Calculated properties

compound	symmetry	case	functional	remark	result	measured
TaRh2Al	P4/mmm	-	r2SCAN	without LO-TO splitting	highest optical phonon frequency at Γ 340 1/cm	-
Pt5RuGe2Si	Amm2	-	r2SCAN	-	electron-phonon resistivity at 300 K 43.0 μΩ-cm	-
SrSe4	C2/c, no. 15	-	HSE06	doubtful: this method may have relaxed the cell to another structure than the given one	conduction-band effective mass 0.44 m0	-
TiSi2C3	P3m1, no. 156	-	r2SCAN	doubtful	conduction-band effective mass 1.10 m0	-
BaHOAt	C2/m, no. 12	-	HSE06	-	volume 29.5 Å³ per atom	-
HfPtSe2Te2	Pm, no. 6	-	rVV10	-	volume 26.7 Å³ per atom	-
Zn3CdSSeTe2	Cm	-	PBEsol	-	E_form -0.51 eV/atom	-
LiNb3O8	Cm, no. 8	pressurized to 4 GPa	DD-RSH-CAM	-	calculated VBM–CBM gap 5.06 eV	LiNb3O8 (P21/c) at ambient pressure: band gap 3.76 eV (powder, diffuse reflectance)
In2Ga2AsSbP2	Pm, no. 6	pressurized to 2 GPa	r2SCAN	without LO-TO splitting	highest optical phonon frequency at Γ 369 1/cm	-
ordered Ba0.5Sr0.5Mg2	F-43m, no. 216	-	PBEsol	-	E_form -0.10 eV/atom	-
Ba4PI4Br	C2/m, no. 12	-0.8% equibiaxial strain in (100)	r2SCAN	-	maximum distance from I to its first-shell neighbors 3.630 Å; relative change in the (100) interplanar spacing 0.276 %	-
ZrTe2	R-3m, no. 166	-0.5% equibiaxial strain in (0001)	rVV10	-	N(E) within ~0.2 eV of EF 0.311 states/eV per atom; Fermi-surface average of vF 4.653 10⁵ m/s; E_strained − E_unstrained 0.367 meV per atom; mean in-plane stress σ∥ (positive = tensile) -0.337 GPa	-
Ti4SiCN2	Pmm2, no. 25	-	r2SCAN	-	volume 12.9 Å³ per atom	-
W2SeS2Te	Cm, no. 8	-1% [001] uniaxial strain	r2SCAN+rVV10	-	cell parameter a 27.21 Å; b-axis lattice constant 3.293 Å; unit cell dimension c 5.608 Å; mass density 8.582 g/cm3; average nearest-neighbour interatomic distance 2.472 Å; shortest W nearest-neighbour distance 2.380 Å	-
HfTi2Ga3	P-3m1, no. 164	-	r2SCAN	-	calculated VBM–CBM gap 0.00 eV	-
ordered Ta0.5Nb0.5Mo2	P-3m1, no. 164	-	r2SCAN	-	frequency of the lowest Γ-point optical mode (negative values denote imaginary frequencies) 160.7 1/cm	-
MgIrZn	Imma, no. 74	-	PET-OMat-S (machine-learned potential)	-	bulk modulus B0 126 GPa	-
TaP	I41md, no. 109	+1.6% (001) biaxial strain, out-of-plane dimension fixed	PBEsol	-	frequency of the lowest Γ-point optical mode (negative values denote imaginary frequencies) 137.9 1/cm	-
HfIrRhIn	I-4m2	-	HSE12s	-	calculated VBM–CBM gap 0.00 eV	-
LiAgZnIn	F-43m	-	PET-OMAD-S (machine-learned potential)	-	volume 16.6 Å³ per atom	-
SbSeI	P63mc, no. 186	-	HSE06+D3(BJ)	-	calculated VBM–CBM gap 1.58 eV	SbSeI (SbSI type, Pnma): band gap 1.61 eV
AgSnSb	F-43m	+2.25% uniaxial strain along [001]	r2SCAN	without LO-TO splitting	highest optical phonon frequency at Γ 105 1/cm	-
Pb4HgSTe4	R3m, no. 160	-	LDA	doubtful: the gap is so narrow that the bands may be crossed or inverted	calculated minimum vertical band gap 0.473 eV	-
SnGe4C	I-4m2, no. 119	-0.75% equibiaxial strain in (001)	HSE06	-	calculated VBM–CBM gap 0.00 eV	-
ordered MgSe0.5Te0.5	P3m1, no. 156	pressurized to 4.5 GPa	SCAN	-	calculated minimum vertical band gap 2.577 eV	-
NbRu7	Fmm2	-	r2SCAN	-	volume 14.0 Å³ per atom	-
InGaAl2P4	P-42m, no. 111	+2.4% [001] uniaxial strain	PBEsol	-	volume 21.7 Å³ per atom	-
Hf6Nb2WIn3	Cmmm, no. 65	-	PBEsol	-	mass density 12.34 g/cm3; average nearest-neighbour interatomic distance 2.911 Å; cell parameter a 4.897 Å; b-axis lattice constant 14.69 Å; unit cell dimension c 6.677 Å; average W-site bond length (8 nearest neighbors) 2.870 Å	-
V3Cr2W7	Immm	+1.2% biaxial strain in the (100) plane	HSE06	-	calculated VBM–CBM gap 0.00 eV	-
Zr6C3N2	C2/m, no. 12	-	PBEsol	-	electron-phonon resistivity at 300 K 20.3 μΩ-cm	-
Heusler MnCo2Si	-	-	AM05	-	magnetic moment 1.25 μ_B/atom	saturation moment per atom 1.24 μB (L2_1)
SrCaMgSe3	C2/c	-	PBEsol+D3(BJ)	-	volume 24.4 Å³ per atom	-